DFT results

When LuTaO4 (P-4m2, no. 115) is calculated with MACE-MPA-0+D3(BJ) (machine-learned potential), the volume is 10.9 A^3/atom. In experiments on LuTaO4 (P2/c), the volume is 11.92 Å³/atom (diffraction).

When cubic perovskite CsCaF3 (Pm-3m) is calculated with PBE, the average electron effective mass is 0.46 mₑ.

When MnO2 (Pa-3, no. 205) (no spin) is calculated with PBEsol, the unit-cell parameter a is 4.580 Å, the crystallographic density Dx is 6.011 g/cm^3 and the average nearest-neighbour interatomic distance is 1.875 Å. Experiment gives MnO2 (phase not stated) a density of 5.02 g/cm³.

We ran MACE-MPA-0 (machine-learned potential) on W4GaAlC2 (P-6m2, no. 187) and found that its G_Hill is 92.85 GPa, its modulus of elasticity (Hill average) is 243.7 GPa, its elastic constant C11 is 328.0 GPa, its elastic constant C12 is 153.5 GPa, its elastic constant C13 is 172.8 GPa and its elastic constant C33 is 296.3 GPa.

We ran PBE on TaVS5 (Pm, no. 6) and found that its electronic DOS in a window of about ±0.2 eV centered on the Fermi energy is 0.209 states/eV per atom.

We ran PBE on a 2D sheet of WMoS2Se2 (+2.25% biaxial strain in its plane) and found that its hole conductivity effective mass (directional harmonic mean) is 1.874 mₑ, its strain energy is 14.40 meV atom⁻¹ and its average in-plane stress (tensile positive) is 3.211 N/m.

When In2Al2AsPSb2 (Pmm2, no. 25) (-1.5% uniaxial strain along [100]) is calculated with PBE, the unit-cell parameter a is 4.237 Å, the b lattice parameter is 4.366 Å, the unit-cell edge length c is 12.37 Å, the crystallographic density Dx is 4.595 g/cm^3, the average nearest-neighbour interatomic distance is 2.576 Å and the shortest bond length from In to its first coordination sphere is 2.624 Å.

When Sn4S5Se3 (P3m1) (+2% biaxial strain in the (0001) plane) is calculated with PBE+D3(BJ), the average electron effective mass is 0.34 mₑ.

We ran rev-vdW-DF2 on Pb3SeO6 (P21/m) and found that its volume is 17.4 A^3/atom.

We ran r2SCAN on ZrTaNb2N4 (P-6m2, no. 187) (-3% uniaxial strain along [0001]) and found that its electronic DOS in a window of about ±0.2 eV centered on the Fermi energy is 0.248 states/eV per atom, its strain energy is 18.82 meV atom⁻¹ and its uniaxial stress σ (positive in tension) is -17.94 GPa.

When a 2D sheet of P2O3 is calculated with MACE-MPA-0+D3(BJ) (machine-learned potential), the formation energy per atom is -1.65 eV/atom.

When TaReS4 (P-6m2) is calculated with PBE, the net magnetic moment μ is 0.05 μB/atom.

When NiGaZn2 (P4/mmm, no. 123) (+1% biaxial strain in the (001) plane) is calculated with PET-OMAD-S (machine-learned potential), the strain energy is 1.019 meV atom⁻¹ and the mean in-plane stress (negative in compression) is 1.164 GPa.

We ran LDA on HfZr3O8 (C222, no. 21) (-1.5% biaxial strain in the (100) plane) (remark: doubtful) and found that its hole conductivity effective mass (directional harmonic mean) is 1.072 mₑ.

We ran HSE06@PBE on Ta3NbO10 (Pm) (at 5 GPa) and found that its calculated smallest direct gap is 4.574 eV.

We ran PBE+U on Ca5EuAg3Si5 (Cm, no. 8) and found that its net magnetic moment μ is 0.52 μB/atom.

We ran r2SCAN on GaAl2B3N6 (Cm, no. 8) (+3% uniaxial strain along [100], other dimensions held) and found that its calculated E_gap is 4.38 eV.

We ran PBEsol on Zr2Nb3C2N3 (R3m, no. 160) (-2% biaxial strain in the (11-20) plane) and found that its volume is 11.0 A^3/atom.

We ran BLYP on CrCdTe2 (R3m, no. 160) (on the lattice of CrMnTe2) and found that its calculated E_gap is 0.00 eV.

When In2AlAs3 (P3m1, no. 156) is calculated with HSE03, the calculated E_gap is 0.89 eV.

When Mo3ReS6Se2 (Cm, no. 8) is calculated with PBE+D3(BJ), the shortest bond length from Re to its first coordination sphere is 2.369 Å and the first-shell Re bond distance (max.) is 2.542 Å.

When BiOF (Fddd, no. 70) is calculated with PBEsol, the formation energy per atom is -1.85 eV/atom.

We ran PBEsol on a sheet of WZrS4 (-1% uniaxial strain in its plane, at right angles to a shortest lattice vector) and found that its electronic DOS in a window of about ±0.2 eV centered on the Fermi energy is 0.596 states/eV per atom.

When MnPdPtNi (Pmmm, no. 47) is calculated with PBE (remark: doubtful), the N(EF) is 0.823 states/eV per atom and the degree of spin polarisation around EF is -10.75 %.